Simulation summary

| compound | space group | case | functional | remark | result | observed |
|---|---|---|---|---|---|---|
| LaPd | Cmcm, No. 63 | - | DFT-PBEsol | - | formation enthalpy -0.77 eV atom⁻¹ | formation enthalpy -150 kJ/mol (298 K, high temperature calorimetry) |
| CoMoZr4 | I422, No. 97 | at the lattice parameters of Zr4FeCo | WC | - | density of electronic states g(E) within roughly 0.2 eV on either side of the Fermi level 1.179 states/eV per atom | - |
| LuPt2Al2 | P4/nmm | -2% uniaxial strain along [110] | DFT-r2SCAN | - | lattice constant a 4.046 Å; c 10.77 Å; density 11.67 g/cm3; mean NN distance 2.585 Å; minimum first-shell coordination distance d_min of Al 2.434 Å; distance from Al to its farthest first-shell neighbor 2.529 Å | - |
| Hg7Se6Te | R3m | at 1.5 GPa | MACE-MPA-0+D3(BJ) (machine-learned potential) | - | V/N 29.6 Å³/atom | - |
| CrCu2Pt9 | P4/mmm, No. 123 | - | DFT-r2SCAN | doubtful | formation enthalpy -0.20 eV atom⁻¹ | - |
| MoSe6V2 | P-1, No. 2 | chemically ordered, C2/m | BEEF-vdW | - | density of electronic states g(E) within roughly 0.4 eV on either side of the Fermi level 0.463 states/eV per atom | - |
| Cu2GeSSe2 | Cmc2_1, No. 36 | - | rVV10 | doubtful: it includes the strain energy of another functional's geometry | formation enthalpy -0.25 eV atom⁻¹ | - |
| Se6TaTi2 | C2/m, No. 12 | (001) biaxial strain, ε = -1.2% | rVV10 | - | density of electronic states g(E) within roughly 0.2 eV on either side of the Fermi level 0.465 states/eV per atom; strain energy per atom 1.380 meV atom⁻¹; mean in-plane stress (negative in compression) -0.782 GPa | - |
| BaPtO3 | Cmcm | - | DFT-HSE06 | - | calculated energy gap 2.38 eV | - |
| ordered Mg0.5Cd0.5S | Cm, No. 8 | - | PET-OMat-S (machine-learned potential) | - | V/N 24.6 Å³/atom | - |
| CoPt2Si3Ti3 | P3m1, No. 156 | - | PBEsol+SOC | - | density of electronic states g(E) within roughly 0.2 eV on either side of the Fermi level 0.574 states/eV per atom | - |
| CaCd2P2 | P-3m1, No. 164 | (0001) biaxial strain, ε = -1% | DFT-PBEsol | - | lattice constant a 4.210 Å; c 6.979 Å; density 5.067 g/cm3; mean NN distance 2.655 Å; minimum first-shell coordination distance d_min of Cd 2.583 Å; distance from Cd to its farthest first-shell neighbor 3.091 Å | unstrained CaCd2P2 (CaAl2Si2 type, P-3m1): density 4.87 g/cm³ (X-ray density, X-ray diffraction); unstrained CaCd2P2 (P-3m1): a = 4.277, c = 7.031 Å (diffraction) |